Ge4SSe3 (Pm) by rev-vdW-DF2 => mean atomic volume 22.9 Å³ per atom
RuCo (R-3m) by GGA-PBEsol (remark: not the ground state) => mean atomic volume 11.9 Å³ per atom
Ga2AlP3 (P3m1) by GGA-PBE => mean atomic volume 20.9 Å³ per atom
AuIn8Sb (C222) by GGA-PBE => mean atomic volume 27.6 Å³ per atom
ReO3-type WO3 by DFT-LDA => mean atomic volume 13.3 Å³ per atom; vs observed: WO3 (P21/c): volume = 13.22 Å³/atom (diffraction)
2H-NbSe2 by r2SCAN+D3(BJ) => mean atomic volume 21.7 Å³ per atom; vs observed: volume = 21.44 Å³/atom (diffraction)
wurtzite AlN (P63mc), at 2.5 GPa by GGA-PBEsol => mean atomic volume 10.4 Å³ per atom; vs observed: AlN (P63mc) at ambient pressure: volume = 10.43 Å³/atom (diffraction)
Cu3Au-type PdAu3 by r2SCAN+rVV10 => mean atomic volume 16.7 Å³ per atom
MgZn7O8 (Cm), +2% uniaxial strain along [100] by rigid-ion Morse (force field) => mean atomic volume 11.8 Å³ per atom
SnGe (F-43m) by GFN1-xTB (tight binding) => mean atomic volume 28.3 Å³ per atom
Na5FeGe2O8 (C2) by PBE+U => mean atomic volume 15.0 Å³ per atom
Ni3TeO6 (R3) by GGA-PBE => mean atomic volume 10.7 Å³ per atom; vs observed: volume = 10.34 Å³/atom (diffraction)
CdMnTe2 (P4/mmm) by PET-OMat-S (machine-learned potential) (remark: not the ground state) => mean atomic volume 26.9 Å³ per atom
Ni4GeSi3 (Amm2), +0.75% biaxial strain in the (001) plane by MACE-MPA-0 (machine-learned potential) => mean atomic volume 12.1 Å³ per atom
In8Te3Se3S2 (Pm), +1% biaxial strain in the (001) plane by r2SCAN+D3(BJ) => mean atomic volume 31.5 Å³ per atom
α-PbO by r2SCAN+D3(BJ) => mean atomic volume 19.8 Å³ per atom; vs observed: volume = 19.67 Å³/atom (182 K, diffraction)